{"formula": "GeSe", "case": "sheet, -2% biaxial strain in its plane", "xc": "PET-OMAD-S (machine-learned potential)", "strain energy E_s [meV/atom]": 7.144, "average in-plane stress σ_2D (+ tensile, − compressive) [N/m]": -1.500}
{"formula": "HfZrGeSiO8", "sg": "P-1", "xc": "PET-MAD-S 1.6 (machine-learned potential)", "remark": "without LO-TO splitting", "top zone-centre optical mode [cm⁻¹]": 847}
{"formula": "HfTi₂VO₈", "sg": "P2", "case": "uniaxial [010] strain of +2%", "xc": "DFT (LDA)", "longest center-to-vertex distance in the V coordination polyhedron [angstrom]": 1.940, "average strain perpendicular to the loading direction [%]": -0.849}
{"formula": "TiMoN₂", "sg": "Pmm2", "xc": "DFT-r2SCAN", "enthalpy of formation [eV per atom]": -1.26}
{"formula": "TiHfO4", "sg": "Cmmm", "case": "+0.8% biaxial strain in the (001) plane", "xc": "SevenNet-l3i5 (machine-learned potential)", "strain energy E_s [meV/atom]": 1.546, "average in-plane stress (tensile positive) [GPa]": 2.620}
{"formula": "Li₃BiSe₃", "sg": "R3c", "xc": "DFT-PBEsol", "enthalpy of formation [eV per atom]": -0.88}
{"formula": "spinel GeFe₂O₄", "case": "(111) plane strained biaxially by +1.5%, remaining dimensions unchanged", "xc": "DFT-PBEsol", "remark": "doubtful", "average in-plane stress (tensile positive) [GPa]": 5.757}
{"formula": "orthorhombic LaTaO₄", "case": "+0.5% equibiaxial strain in (001)", "lab value": "unstrained LaTaO4 (Cmc21): volume = 13.63 Å³/atom (diffraction)", "xc": "PET-MAD-S 1.6+D3(BJ) (machine-learned potential)", "volume per atom [Å³ per atom]": 13.5}
{"formula": "HfV₃N₄", "sg": "Cmmm", "case": "with the lattice vectors of HfTi₃N₄", "xc": "DFT-PBE", "remark": "doubtful", "net magnetization [μB per atom]": 0.20}
{"formula": "Mo₃ReS₈", "sg": "P6̄m2", "xc": "PBE+D3(BJ)", "net magnetization [μB per atom]": 0.02}
{"formula": "Ba₄Mg₃CoF₁₆", "sg": "Cm", "xc": "PBE+U", "unit cell dimension a [angstrom]": 18.98, "unit-cell edge length b [angstrom]": 4.155, "lattice parameter c [angstrom]": 11.85, "β angle of the conventional unit cell [°]": 128.5}
{"formula": "Ba2SrTi3O9", "sg": "Pm", "xc": "DFT-PBE", "minimum first-shell coordination distance d_min of Sr [angstrom]": 2.651, "longest center-to-vertex distance in the Sr coordination polyhedron [angstrom]": 3.024}